Simulation summary

PBEsol run on tetragonal lead antimonide (PbSb) (P4/mmm, #123) finished: volume = 31 Å³/atom
PBEsol run on monoclinic intermetallic Ag3Cu2NiSn2 (Pm, #6), +1.5% biaxial strain in the (001) plane finished: density of states within about 0.2 eV of the Fermi level = 0.354 states/eV per atom, energy relative to the unstrained cell = 3.246 meV/atom, mean in-plane stress, positive in tension = 2.250 GPa
PBEsol run on BaSrHfNbO6 (F-43m) (remark: doubtful: it includes the strain energy of another functional's geometry) finished: formation energy = -3.1 eV/atom
LDA run on RbVCl3 (P63/mmc) finished: largest spin moment on one atom = 2.127 μB [expt.: ordered moment 2.31 μB (for V, neutron diffraction)]
MACE-MPA-0 (machine-learned potential) run on rhombohedral TaLi2AsO6 (R-3, #148) (remark: without LO-TO splitting) finished: highest zone-center phonon = 827 cm-1
r2SCAN run on tetragonal Cd2SeTe (P-4m2, #115) (remark: doubtful: it includes the strain energy of another functional's geometry) finished: energy relative to the R3m structure = -4.16 meV/atom
LDA run on hexagonal SbB5N6 (P-6m2, #187) (remark: doubtful: it includes the strain energy of another functional's geometry) finished: formation energy = 0.4 eV/atom
PBEsol run on rock-salt SrO (Fm-3m) finished: mean electronic relative permittivity = 3.859, long-wavelength refractive index (mean over directions) = 1.964, birefringence (extraordinary less ordinary index) = 0.000 [expt.: electronic permittivity 3.3 (from n squared), refractive index 1.87 (average index)]
rSCAN run on NiFe (C2/m) finished: magnetic moment = 1.8 μB/atom [expt.: Fe0.5Ni0.5 (alloy, Fm-3m): saturation moment per atom 1.69 μB (experimental value quoted from Swartzendruber et al.)]
B3LYP run on rhombohedral Ge2SeTe (R-3m, #166) finished: calculated smallest direct gap = 1.126 eV
PBEsol run on tetragonal aluminum indium gallium arsenide (AlIn2GaAs4) (P-42m, #111), -0.8% uniaxial strain along [001] (remark: doubtful: the gap is so narrow that the bands may be inverted) finished: electron effective mass = 0.02 m_e
PBEsol run on tin selenide (SnSe), 2D sheet, +1% biaxial strain in its plane finished: hole mass (harmonic mean over directions) = 0.172 m_e
PBE run on tetragonal vanadium tungsten oxide (VWO5) (I4mm, #107), at 12 GPa finished: density of states at the Fermi level = 0.286 states/eV per atom, spin polarisation near the Fermi level = 2.96 %, largest spin moment on one atom = 0.099 μB
PBEsol run on cubic NiGeC (F-43m, #216), on the lattice of NiSiC finished: magnetic moment = 0.0 μB/atom
LDA run on quartz (SiO2) (P3221, #154) (remark: without LO-TO splitting) finished: highest zone-center phonon = 1144 cm-1 [expt.: highest zone-centre phonon 1157 cm⁻¹ (1.5 K, infrared reflectivity fit)]
PBEsol run on wurtzite SiGe, +2% biaxial strain in the (0001) plane finished: energy relative to the unstrained cell = 10.04 meV/atom, mean in-plane stress, positive in tension = 3.747 GPa
PBE0@PBE run on monoclinic indium gallium aluminum oxide (InGaAl2O6) (Cm, #8), +1.5% biaxial strain in the (010) plane finished: calculated band gap = 5.0 eV
HSE06@PBE run on InGaN2 (P3m1), at 6 GPa finished: calculated band gap = 1.4 eV [expt.: In0.5Ga0.5N (alloy, wurtzite, P63mc): band gap 1.75 eV (film, 295 K, optical absorption)]
PBEsol run on rhombohedral titanium bismuth iron oxide (TiBiFe2O6) (R3, #146), +1.6% uniaxial strain along [1-100] (remark: not the ground state) finished: calculated band gap = 0.0 eV
PBEsol run on orthorhombic cadmium cobalt oxide (CdCoO2) (Pmc21, #26), spins alternating (100) planes finished: density = 6.259 g/cm³, mean distance to the nearest neighbour = 1.989 Å
PET-OMat-S+D3(BJ) (machine-learned potential) run on monoclinic tin platinum sulfide (SnPtS4) (P2/m, #10), -1% biaxial strain in the (100) plane finished: volume = 20 Å³/atom
PBE run on rutile SnO2 (P42/mnm, #136), +2.4% biaxial strain in the (110) plane, other dimensions held (remark: without LO-TO splitting) finished: highest zone-center phonon = 660 cm-1 [expt.: unstrained SnO2 (rutile, P42/mnm): highest zone-centre phonon 776 cm⁻¹ (single crystal, B2g, Raman)]
SCAN run on orthorhombic Li4TeSeO8 (Amm2, #38), +1.5% biaxial strain in the (001) plane finished: electron effective mass = 0.73 m_e
PBEsol run on Ni3Au (Pm-3m) finished: magnetic moment = 0.4 μB/atom [expt.: Ni0.75Au0.25 (alloy, Fm-3m): saturation moment per atom 0.32 μB (quenched solid solution, from saturation magnetisation extrapolated to 0 K)]
PBEsol run on triclinic Te5Se7 (P1, #1), +1% biaxial strain in the (001) plane finished: longest distance from Se to its first shell of neighbours = 2.699 Å, strain normal to the (001) plane = -1.290 %
rev-vdW-DF2 run on orthorhombic silver hafnium molybdenum fluoride (Ag2HfMoF12) (Cmmm, #65) finished: longest distance from Ag to its first shell of neighbours = 2.474 Å
MS2 run on tetragonal lithium magnesium gallium oxide (LiMg6GaO8) (P4/mmm, #123), -1% uniaxial strain along [110] finished: electron effective mass = 0.42 m_e
LDA run on BO2N, 2D sheet, +1% uniaxial strain in its plane, at right angles to a shortest lattice vector finished: calculated band gap = 0.3 eV
PBE+D3(BJ) run on hexagonal InBNAs (P-6m2, #187) finished: calculated band gap = 0.0 eV
PBEsol run on tetragonal intermetallic Fe6PtNi (P4/mmm, #123) finished: density of states within about 0.2 eV of the Fermi level = 0.990 states/eV per atom, spin polarisation near the Fermi level = -58.92 %, largest spin moment on one atom = 2.674 μB
MACE-MPA-0 (machine-learned potential) run on CaIn2ZrO6 (R32) (remark: without LO-TO splitting) finished: highest zone-center phonon = 624 cm-1
LDA run on orthorhombic VMo3S2Te6 (Pmm2, #25), +3% biaxial strain in the (010) plane, other dimensions held finished: density of states within about 0.4 eV of the Fermi level = 0.381 states/eV per atom, energy relative to the unstrained cell = 21.89 meV/atom, mean in-plane stress, positive in tension = 4.887 GPa